[r²SCAN] VWO4 (#119) (remark: doubtful): density = 8.017 g/cm³
[PBEsol] yttrium niobate (#119), uniaxial [110] strain of -1%: calculated smallest direct gap = 2.362 eV [expt.: unstrained YNbO4 (C2/c): band gap = 4.1 eV]
[PBE] IrCo5 (#38), P = 3 GPa: magnetic moment = 1.4 μB/atom
[PET-OMat-S (machine-learned potential)] Hf2SiN4 (#74): shear modulus (Hill average) = 90.27 GPa, Young's modulus (Hill average) = 236.4 GPa, Poisson's ratio (Hill average) = 0.309, longitudinal speed of sound in a polycrystal = 6.059 km/s, transverse speed of sound in a polycrystal = 3.182 km/s, elastic Debye temperature = 466.2 K
[TASK] Zn4S3Te (#8) (remark: doubtful): hole mass (harmonic mean over directions) = 0.418 m_e
[PBE] LiPdGa2 (#225): lowest optical phonon at the zone centre (negative if imaginary) = 132.1 cm⁻¹
[PBEsol] YTaC2 (#166): density = 9.502 g/cm³, mean distance to the nearest neighbour = 2.294 Å, lattice constant a = 3.271 Å, lattice constant c = 16.63 Å, mean distance from the Ta site to its 6 nearest neighbours = 2.240 Å
[GLLB-SC] Ga2AlAs3 (#44), +1% equibiaxial strain in (001): electron effective mass = 0.08 m_e
[WC] L10 FePt (P4/mmm) (remark: doubtful: it includes the strain energy of another functional's geometry): formation energy = -0.2 eV/atom [expt.: formation enthalpy = -45.9 kJ/mol (give or take 0.02)]
[PBE0] TiSiO4 (Cmmm), +0.5% biaxial strain in the (010) plane: calculated smallest direct gap = 3.421 eV
[HSE06@PBE] NaBiS2 (Cccm): calculated band gap = 1.3 eV [expt.: NaBiS2 (alloy, Fm-3m): band gap = 1.4 eV (nanostructure, optical absorption)]
[GFN1-xTB (tight binding)] TiMo2S6, sheet: density of states within about 0.2 eV of the Fermi level = 0.399 states/eV per atom
[WC] Nb3VO8 (#21): volume = 11 Å³/atom
[PBE+D3(BJ)] TaW2SnSe3S5 (#156), +2.4% equibiaxial strain in (0001) (remark: doubtful): energy relative to the unstrained cell = 11.58 meV/atom
[PBE+D3(BJ)] SnHfS4 (P-3m1): lowest optical phonon at the zone centre (negative if imaginary) = 24.21 cm⁻¹
[PBEsol] PbSi4C5 (#82): volume = 12 Å³/atom
[LDA] InGa2Al3As6 (Pm): volume = 23 Å³/atom
[RPBE] Si2GeSb4 (#11): calculated band gap = 0.0 eV
[PBE] SnGeSe2 (#166): volume = 25 Å³/atom
[r²SCAN] CoPdNi2Si2Ge2 (Pm), on the lattice of PtPdNi2Si2Ge2: density of states within about 0.2 eV of the Fermi level = 0.324 states/eV per atom
[PBE] PdPtGeSi (#6) (remark: doubtful: it includes the strain energy of another functional's geometry): formation energy = -0.5 eV/atom
[PBEsol] trigonal barium disilicide (#164), P = 1 GPa: density of states within about 0.2 eV of the Fermi level = 0.378 states/eV per atom
[PET-OMat-S (machine-learned potential)] IrRuCo2 (#123) (remark: without LO-TO splitting): highest zone-center phonon = 220 cm-1
[PBE+rVV10L] cubic tungsten trioxide, +1.6% biaxial (110) strain at constant perpendicular cell length: lowest optical phonon at the zone centre (negative if imaginary) = -338.4 cm⁻¹